{"compound": "Mg₈Cd₁₅SiS₂₄", "space_group": "P1", "system": "(111̄) facet", "method": "r2SCAN", "specific surface energy [J/m²]": 0.4}
{"compound": "monazite-type LaAsO4", "space_group": "P21/c", "method": "r2SCAN+rVV10, averaged at 300 K", "avg. m_h* [mₑ]": 3.49}
{"compound": "ordered In₀.₅GaAl₀.₅O₃", "space_group": "Cm", "method": "r2SCAN", "total (electronic + ionic) dielectric constant": 10}
{"compound": "Ca₂CdP₂", "space_group": "Cmc2₁", "method": "HSE06", "calculated bandgap energy [eV]": 2.0, "observed": "optical gap = 1.98 eV (at an unstated temperature, by optical measurements)"}